compound; space group; case; functional; volume [Å³/atom]; expt.
Mg2SnGeN4; #7; (001) biaxial strain, ε = +2%; PBEsol; 13.1; -
bcc V; -; -; PBE; 13.5; volume 13.86 Å³/atom (diffraction)
Cu4S3Se; P3m1; at 3 GPa; PET-OMat-S (machine-learned potential); 17.7; -
Ti4CN3; #65; (100) biaxial strain, ε = +1%; GFN1-xTB (tight binding); 9.5; -
Mg2SnS4; #62; under uniaxial strain of +2.4% in the [010] direction; PBE; 22.5; -
Cd2STe; R3m; at 1 GPa; SevenNet-l3i5 (machine-learned potential); 30.3; -
ordered Sn0.3Ge0.7; #160; (0001) biaxial strain, ε = +0.75%; GFN1-xTB (tight binding); 27.0; -
YMn2Ge2C; #123; NM calculation; PBE; 13.9; -
B3AsSb2; P3m1; -; PBE; 16.9; -
WZrS4; #187; -; PBE+D3(BJ); 19.3; -
LaPd2Si2; #139; -; PBE; 18.5; -
Sr2BN2Br; #166; -; BLYP; 23.0; -
Ruddlesden-Popper Sr2SnO4; #139; (001) biaxial strain, ε = -0.75%; PET-MAD-S 1.6 (machine-learned potential); 14.7; -
LaIr3; R-3m; at 8 GPa; vdW-DF-cx; 17.7; -
Eu3Cu4Ga7; #12; -; PBE+U; 19.4; -
gamma-Ni; -; ferromagnetic (001) planes stacked antiferromagnetically; PBEsol; 10.3; Ni (Fm-3m): volume 10.94 Å³/atom (293 K, diffraction)
ordered InAs0.5Sb0.5; #115; -; TPSS; 32.5; -
LuYZrTa; #25; at p = 2 GPa; r²SCAN; 24.1; -
Ta4WMo3N8; #12; (010) biaxial strain, ε = +0.75%; PET-OMat-S (machine-learned potential); 10.6; -
ordered Ga0.75Al0.25P; #25; under uniaxial strain of -3% in the [001] direction; PET-OMat-S (machine-learned potential); 20.6; -
ordered Sn0.5Ge0.5; #216; -; r²SCAN; 28.8; -
Sc2InGaO6; R3; -; LDA; 11.0; -
TiSi2NbC4; #156; (0001) biaxial strain, ε = -2.4%; PBEsol; 11.4; -
ordered Sc0.6In0.4N; #139; -; PET-OMAD-S (machine-learned potential); 11.7; -